Na3CrF6 in P21/c / r²SCAN+U / ΔHf: -3.1 eV/atom
GdTaB3 in P2_1/m / GGA-PBE / volume: 12 Å3/atom
HfTaCo4 in P4/mmm / r²SCAN / volume: 14 Å3/atom
SrZrO3 in Pnma / HSE / calculated smallest valence-to-conduction band separation at the same k-point: 5.35 eV
BaAg2Te2 in I4/mmm / HSE / calculated smallest valence-to-conduction band separation at the same k-point: 1.54 eV
Ca6GaSiN2 in P4/mmm / r²SCAN / shear modulus: 46 GPa / Young's modulus (Y): 110 GPa
Zn2Ru5Se10S2 in Pca2_1 / r²SCAN / compression modulus: 128 GPa
stannous bromide (SnBr2) in Pnnm / r²SCAN+rVV10 / ρ_calc: 4.47 g/cc / E_hull (compound itself excluded from the hull): 55 meV per atom / E_coh: 2.92 eV/atom; vs lab value: SnBr2 (Pnma): density 4.923 g/cm³, cohesive energy 2.71 eV per atom (heats of formation)
CsYbCl3 in Pm-3m / GGA-PBE / calculated smallest valence-to-conduction band separation at the same k-point: 0.64 eV
LiBaMgAuAs2 in C2/m / GGA-PBE / net magnetic moment μ: 0.0 μB per atom
Os2WGe in Fm-3m / r²SCAN / net magnetic moment μ: 0.0 μB per atom
Mg2TiO3(TeO3) in R-3 / r²SCAN+rVV10 / ρ_calc: 4.30 g/cc / E_hull (compound itself excluded from the hull): 20 meV per atom / E_coh: 5.42 eV/atom
H2SeO4 in P2_12_12_1 / r²SCAN+D4 / ρ_calc: 3.11 g/cc / E_hull (compound itself excluded from the hull): 19 meV per atom; vs lab value: density 3 g/cm³
RaCrSe3 in Pnma / GGA-PBEsol / ΔHf: -1.1 eV/atom
Mn2(CO3)(SeO3) in Pc / r²SCAN+U / volume: 12 Å3/atom
Mn2Ni2N in I4/mmm / GGA-PBE / volume: 11 Å3/atom
KLi5S3 in C2/m / GGA-PBE / ρ_calc: 1.62 g/cc / E_coh: 3.26 eV/atom
CrTiO3 in Cmmm / r²SCAN+U / ρ_calc: 4.49 g/cc / E_hull (compound itself excluded from the hull): 98 meV per atom
KSrMn3As3 in P4/nmm / r²SCAN / ρ_calc: 4.69 g/cc / E_hull (compound itself excluded from the hull): 15 meV per atom / E_coh: 3.44 eV/atom
LiLuHgTe3 in R3m / HSE / calculated bandgap energy: 1.2 eV
orthorhombic tin(II) selenide in Pnma / HSE / calculated bandgap energy: 0.9 eV; vs lab value: band gap 0.92 eV (orthorhombic GeSe-type)
Y2Co3Si8 in I4mm / r²SCAN / calculated bandgap energy: 0.0 eV
Cu2MnTe2 in R-3m / r²SCAN+rVV10 / largest atom-resolved magnetic moment: 4.18 μB / Js: 0.00 T / energy change from FM to the most stable non-FM ordering: -306 meV per magnetic atom
KNbTe2 in P2_1/m / r²SCAN / ρ_calc: 5.60 g/cc / E_hull (compound itself excluded from the hull): 77 meV per atom / E_coh: 3.73 eV/atom / electronic density of states at the Fermi level N(EF): 0.30 per eV per atom
ferroelectric CDA / r²SCAN / wavenumber of the strongest IR band: 2534 cm^-1 / integrated intensity of the strongest infrared band: 4249 km/mol per formula unit / volume-normalised total infrared band strength: 88.01 km/mol per Å³ / fraction of the total IR intensity in the strongest line: 38 % / ω_max(Γ) without LO-TO splitting: 2690 cm^-1
CaAu2Ga in Cmcm / r²SCAN / ρ_calc: 10.46 g/cc / E_coh: 3.60 eV/atom / electronic density of states at the Fermi level N(EF): 0.37 per eV per atom
calcium peroxide (CaO2) in Pa-3 / an optimally tuned hybrid (PBE-based) / calculated smallest vertical gap minus fundamental gap at the optimally tuned hybrid level: 0.00 eV / tuned amount of Fock exchange in the short range: 39.3 % / Wannier spread Ω of the orbital used for tuning: 1.74 Å²
KCoF4 in Cm / r²SCAN / largest atom-resolved magnetic moment: 3.01 μB / Js: 0.19 T / energy change from FM to the most stable non-FM ordering: -110 meV per magnetic atom
NaLiBa2H6 in Fm-3m / r²SCAN / E_hull (compound itself excluded from the hull): 13 meV per atom
BiAuTe2 in Pnma / r²SCAN+rVV10 / shear modulus: 10 GPa / Young's modulus (Y): 27 GPa
Li2HfN2 in P-3m1 / r²SCAN / ρ_calc: 7.41 g/cc / E_hull (compound itself excluded from the hull): -111 meV per atom / E_coh: 5.18 eV/atom
PrPd2Si2 in I4/mmm / GGA-PBE / volume: 18 Å3/atom